Simulation summary

Crystal & Symmetry & System & Functional & Remark & Volume [Å³/atom] & experiment \\
\hline
ordered In$_{0.2}$Ga$_{0.2}$Al$_{0.6}$P & Imm2 & -1.2% biaxial strain parallel to (010) & PBEsol & - & 21 & - \\
ZrSn3O8 & Fmm2 & at 3 GPa & PBEsol & - & 29 & - \\
tantalum niobium tungsten selenide TaNbW$_{2}$Se$_{8}$ & P$\bar{6}$m2, no. 187 & - & rev-vdW-DF2 & - & 21 & - \\
Zr-Cu-Sn compound ZrCuSn$_{2}$ & P4/nmm, no. 129 & - & PBE & - & 20 & - \\
yttrium scandium tantalum oxide YScTa$_{2}$O$_{8}$ & P2, no. 3 & +1.5% (001) biaxial strain & SevenNet-0 (machine-learned potential) & - & 13 & - \\
niobium arsenide & I4$_{1}$md, no. 109 & uniaxial strain ε = +3% along [100] & PET-OMat-S+D3(BJ) (machine-learned potential) & - & 17 & unstrained NbAs (I41md): volume 17.39 Å³/atom (diffraction) \\
NaLiSi2 & Imm2 & at 1.5 GPa & MACE-MPA-0 (machine-learned potential) & doubtful: it relaxed to a cell whose proportions differ from the given one's by over 8% & 22 & - \\
Ti-Ta-Ir-Co compound TiTa$_{2}$IrCo$_{8}$ & Cm, no. 8 & -2% (001) biaxial strain & PBE & - & 12 & - \\
ordered In$_{0.5}$Al$_{0.5}$GaO$_{3}$ & Cm & uniaxial [100] strain of +2.4% & r2SCAN & - & 11 & - \\
natroxalate (NaCO2) & - & - & PET-OMat-S+D3(BJ) (machine-learned potential) & - & 12 & volume 11.71 Å³/atom (140 K, diffraction) \\
manganese calcium sulfide MnCa$_{4}$S$_{5}$ & P$\bar{6}$m2, no. 187 & - & PBE & - & 27 & - \\
Ta-Nb-Ru compound TaNbRu$_{2}$ & P4/mmm, no. 123 & +2.25% (001) biaxial strain & PET-OMAD-S (machine-learned potential) & - & 16 & - \\
cobalt hafnium oxide CoHfO$_{3}$ & R$\bar{3}$, no. 148 & - & PBE & - & 12 & - \\
Al1 As1 Ga1 N1 & Pmm2, no. 25 & uniaxial strain ε = +1.5% along [100] & r2SCAN & - & 16 & - \\
Ge1 N2 O1 Si1 & Cc, no. 9 & +3% (010) biaxial strain & PET-OMAD-S (machine-learned potential) & - & 13 & - \\
Sr-Ga-In compound SrGa$_{2}$In$_{2}$ & Imm2, no. 44 & -1.6% (010) biaxial strain & PBE & - & 26 & - \\